{"compound": "thiourea (CH4N2S)", "space_group": "Pnma", "method": "rVV10", "calculated smallest direct gap [eV]": 3.155}
{"compound": "Ag6Si2O7", "space_group": "C2/m", "method": "hybrid DFT (HSE06)", "calculated smallest direct gap [eV]": 1.458}
{"compound": "CsHgN3O6", "space_group": "R3", "system": "-4.5% biaxial strain in the (0001) plane, other dimensions held", "method": "PBEsol+D3(BJ)", "calculated smallest direct gap [eV]": 2.001}
{"compound": "Mg3N2", "space_group": "P-3m1", "system": "-1.5% (11-20) biaxial strain", "method": "BLYP", "calculated smallest direct gap [eV]": 1.819, "expt.": "unstrained Mg3N2 (Ia-3): band gap = 2.8 eV"}
{"compound": "Ga4AlInN6", "space_group": "Cmmm", "system": "-1.6% uniaxial strain along [001]", "method": "GW (G0W0 from r2SCAN)", "calculated smallest direct gap [eV]": 2.400}
{"compound": "wurtz-kesterite Cu2ZnSiS4", "system": "-4.5% biaxial (001) strain at constant perpendicular cell length", "method": "GW (G0W0 from r2SCAN)", "calculated smallest direct gap [eV]": 2.888, "expt.": "unstrained Cu2ZnSiS4 (wurtz-stannite, Pmn21): smallest direct gap = 3.39 eV (single crystal, E perpendicular to c, extrapolated to 0 K, piezoreflectance)"}
{"compound": "Mg2La3YO8", "space_group": "Amm2", "method": "hybrid DFT (HSE06)", "calculated smallest direct gap [eV]": 4.190, "median energy of the optical transitions [eV]": 9.573}
{"compound": "wurtzite GaP", "space_group": "P63mc", "system": "at a pressure of 2 GPa", "method": "hybrid DFT (HSE06)", "calculated smallest direct gap [eV]": 2.236, "hole mass (harmonic mean over directions) [m_e]": 0.290, "expt.": "GaP (P63mc): band gap = 2.19 eV (nanostructure, film, 10 K, photoluminescence excitation); GaP (zincblende, F-43m) at ambient pressure: hole mass = 0.5 m_e (300 K)"}
{"compound": "Pb2CaB6O12", "space_group": "R-3", "method": "hybrid DFT (HSE06)", "calculated smallest direct gap [eV]": 5.779}
{"compound": "Al4B3P3As4", "space_group": "R3m", "system": "+1.5% uniaxial strain parallel to [0001]", "method": "r2SCAN0", "calculated smallest direct gap [eV]": 2.234}
{"compound": "MgAl2O4 spinel", "space_group": "Fd-3m", "system": "-0.5% (110) biaxial strain", "method": "hybrid DFT (HSE06)", "calculated smallest direct gap [eV]": 7.255, "hole mass (harmonic mean over directions) [m_e]": 2.208, "energy relative to the unstrained cell [meV/atom]": 0.706, "mean in-plane stress, positive in tension [GPa]": -2.133}
{"compound": "NiAs-type BeSe", "method": "evGW0@r2SCAN", "calculated smallest direct gap [eV]": 3.522, "expt.": "BeSe (zincblende, F-43m): smallest direct gap = 5.5 eV (direct gap at zone centre)"}
{"compound": "B5PAs2Sb2", "space_group": "Imm2", "method": "DFT-PBEsol", "calculated smallest direct gap [eV]": 0.280}
{"compound": "BiBr3", "space_group": "P21/c", "system": "+1% uniaxial strain along [010]", "method": "DFT (LDA)", "calculated smallest direct gap [eV]": 2.480}
{"compound": "C6H6In2Cl2Se4", "space_group": "P-1", "system": "at 1 GPa", "method": "CAM-B3LYP+SOC", "calculated smallest direct gap [eV]": 6.964}
{"compound": "MgPbSnTe3", "space_group": "P3m1", "system": "+3% uniaxial strain along [0001], other dimensions held", "method": "DFT (r2SCAN)", "calculated smallest direct gap [eV]": 1.006}